DFT results

BaHg2Tl6 (P4/mmm, no. 123); r2SCAN+rVV10; volume: 29.9 Å³ per atom
Rb2Cu2ZrSe4 (C222, no. 21); r2SCAN+rVV10; volume: 26.3 Å³ per atom
Ra8HfSn3O16 (I4/mmm, no. 139), non-spin-polarized; r²SCAN; volume: 17.5 Å³ per atom
CuBeScS3 (R3m, no. 160); r²SCAN; volume: 16.9 Å³ per atom
Pd6BTe2 (P-62m); PBE; volume: 16.3 Å³ per atom
Pr2Rh2Cd (P4/mbm, no. 127); r2SCAN+rVV10; volume: 22.6 Å³ per atom
Ta3SeS5 (P31m, no. 157); r2SCAN+rVV10; volume: 19.9 Å³ per atom
CaCO3 (P2_1, no. 4); r²SCAN; volume: 11.9 Å³ per atom [observed: CaCO3 (R-3c): volume = 12.24 Å³/atom (diffraction)]